Within PET-OMat-S (machine-learned potential), YInAl2N4 (C2/m, monoclinic) is found to have an incompressibility of 186 GPa.

VSn2SSe5 (P3m1) was studied in SCAN+rVV10 (remark: doubtful: it includes the strain energy of another functional's geometry), where its ΔH_f equals -0.47 eV atom⁻¹.

Al3As2Sb (P-3m1) was studied in PET-OMat-S (machine-learned potential), where its G_VRH equals 33.67 GPa, its aggregate Young's modulus Y (VRH) equals 87.07 GPa, its elastic tensor component C11 equals 125.8 GPa, its elastic tensor component C12 equals 52.32 GPa, its elastic tensor component C13 equals 39.16 GPa and its elastic tensor component C33 equals 119.7 GPa.

WSCl4 (P-1) was studied in PET-OMat-S+D3(BJ) (machine-learned potential), where its mean atomic volume equals 25.4 A^3/atom. Experimentally, it has a volume of 26.27 Å³/atom (diffraction).